DFT results

compound, space group, case, theory, result, experimental value
CrAuS2, P-3m1, -, r2SCAN+rVV10, largest spin moment on one atom 3.109 μB, -
Ni2Pd3VSiGe2, Pm, -, PBEsol, lattice constant a 6.144 Å; lattice constant b 3.572 Å; lattice constant c 6.281 Å; density 9.010 g/cm³; mean distance to the nearest neighbour 2.392 Å; β of the conventional cell 117.9 °, -
MnFe2Ni9, P-3m1, +3% biaxial strain in the (0001) plane, MEAM (force field), "energy relative to the unstrained cell 19.25 meV/atom; mean in-plane stress, positive in tension 8.454 GPa", -
rock-salt InN, Fm-3m, -, PBEsol, bulk modulus 182 GPa, bulk modulus = 170 GPa